Calculated properties

Calculations on Ga4AlAsP4 in Imm2 with PET-OMAD-S (machine-learned potential) yield a volume of 20.7 Å³/atom.
Calculations on RbMgCrCl6 in P312 (collinear AFM, moments changing sign from one (10-11) plane to the next) with r²SCAN yield a volume of 28.2 Å³/atom.
Calculations on Nb2VN3 in R32 (+1.6% uniaxial strain along [1-100]) with PET-MAD-S 1.6 (machine-learned potential) yield a volume of 10.3 Å³/atom.
With PBEsol, we obtain for VOF (vanadium(III) oxyfluoride) in P4_12_12 a volume of 10.7 Å³/atom.
With LDA, we obtain for ZnSnS in P3m1 a volume of 19.3 Å³/atom.
Experimentally, Nb3Sn (Pm-3n) has a volume of 18.64 Å³/atom (diffraction). Calculations on A15 niobium-tin in Pm-3n with r²SCAN yield a volume of 18.7 Å³/atom.
With PBEsol, we obtain for CuAlC4N4 in P-43m a volume of 19.6 Å³/atom.
With PBEsol, we obtain for Ag3Te6BrCl2 in P1 (at 1.5 GPa) a volume of 26.6 Å³/atom.
With PET-MAD-S 1.6 (machine-learned potential), we obtain for PbMo6C3Ge4 in R3m a volume of 15.5 Å³/atom.
With HSE06+D3, we obtain for C10H6O2 in P-1 a volume of 10.2 Å³/atom.
Calculations on HfAgCuAl in F-43m with HSE06 yield a volume of 16.3 Å³/atom.
With BEEF-vdW, we obtain for CoAgSn6 in R-3 a volume of 25.8 Å³/atom.
With PBEsol, we obtain for MoCr7 in I4/mmm (at 6 GPa) a volume of 11.5 Å³/atom.
With PBEsol, we obtain for Zr2NiS4 in Cm (ε_[010] = -4.5%, uniaxial) a volume of 18.1 Å³/atom.
Calculations on AgAu3In in P-1 with PBEsol yield a volume of 18.8 Å³/atom.
With r²SCAN+SOC, we obtain for Ta2W3 in I4/mmm a volume of 16.6 Å³/atom.
With SOGGA11, we obtain for NbCoNiAl in F-43m (-1.5% (001) biaxial strain) a volume of 13.6 Å³/atom.
With r²SCAN, we obtain for YSi3 in I4/mmm a volume of 17.7 Å³/atom.
Calculations on NaCl3 (sodium trichloride) in R-3m with vdW-DF-cx yield a volume of 29.4 Å³/atom.
With HISS, we obtain for Nb3W2Mo2 in R-3m a volume of 16.3 Å³/atom.
With LDA, we obtain for Ta2N in P-31m (+1.5% biaxial strain in the (0001) plane) a volume of 13.1 Å³/atom.
Calculations on Ag3Al5 in Cm (+2% (001) biaxial strain) with EAM (force field) yield a volume of 17.0 Å³/atom.
Calculations on TiWO5 in Amm2 with PBEsol yield a volume of 12.9 Å³/atom.
With PBEsol, we obtain for Sc3Ti3FeBiSb in P-62c a volume of 19.7 Å³/atom.